Computed values

At the r2SCAN+rVV10 level, NaLi$_{2}$BP$_{2}$O$_{8}$ (No. 2) shows a mean atomic volume of 10 Å3/atom. Measurements on it find a volume of 10.50 Å³/atom (293 K, diffraction). At the r2SCAN level, Fe$_{3}$Rh (No. 123) shows a mean atomic volume of 13 Å3/atom. According to r2SCANh, LiPbF$_{5}$ (No. 15) has a mean atomic volume of 15 Å3/atom. According to r2SCAN+rVV10, SiAsSe (No. 12) has a mean atomic volume of 24 Å3/atom.